Simulation summary

Crystal; Space group; Functional; Mean atomic volume [Å3/atom]; lab value
V2Ti3Zr3C4N4; P2/m, No. 10; MACE-MPA-0 (machine-learned potential); 10.8; -
TaZrC2; R-3m, No. 166; PBEsol; 11.7; -
W3S4Se2; Cm; r²SCAN+D3(BJ); 18.8; -
Ge5C3; P-43m; PBE; 15.0; -
α-thorium disilicide; -; r2SCAN; 20.5; volume 20.35 Å³/atom (diffraction)
Ga2AlTl3Zn3O12; Cm, No. 8; PBE; 12.6; -
Al4CuIr; I422, No. 97; SevenNet-0 (machine-learned potential); 15.4; -
ReLiSrBaO6; F-43m, No. 216; LDA; 12.1; -
PdAsP; Cc, No. 9; PBEsol; 18.0; -
Ga2NAs; Pmc21, No. 26; PBEsol; 16.3; -
In4PSb3; Pmm2, No. 25; PET-OMat-S (machine-learned potential); 33.8; -
Ru3Co4; C2/m; LDA; 11.2; -
CdMg3S4; Pm-3m, No. 221; LDA; 17.5; -
InGaAlAs3; Imm2; r²SCAN+D3(BJ); 24.2; -
copper (Cu); -; LDA; 10.8; volume 11.83 Å³/atom (diffraction)
ZnMgO2; Cm, No. 8; rigid-ion Morse (force field); 11.8; -
AuZr2; I4/mmm; LDA; 20.1; volume 20.52 Å³/atom (diffraction)
CoFe3; Immm, No. 71; PET-OMat-S (machine-learned potential); 11.5; -
InF3; R-3c; PBEsol; 15.3; volume 15.19 Å³/atom (diffraction)
Ga2In4Se5S; Cm, No. 8; PET-MAD-S 1.6+D3(BJ) (machine-learned potential); 27.0; -
Ti2Hf4SiGeO16; Pmmm, No. 47; PBE; 11.3; -
Fe4STe3; Fmm2; PBE; 22.2; -
AuSrSi3; I4mm, No. 107; PBEsol; 19.0; -
ZnP2; I4122; PET-OMAD-S (machine-learned potential); 18.0; ZnP2 (P41212): volume 19.99 Å³/atom (diffraction)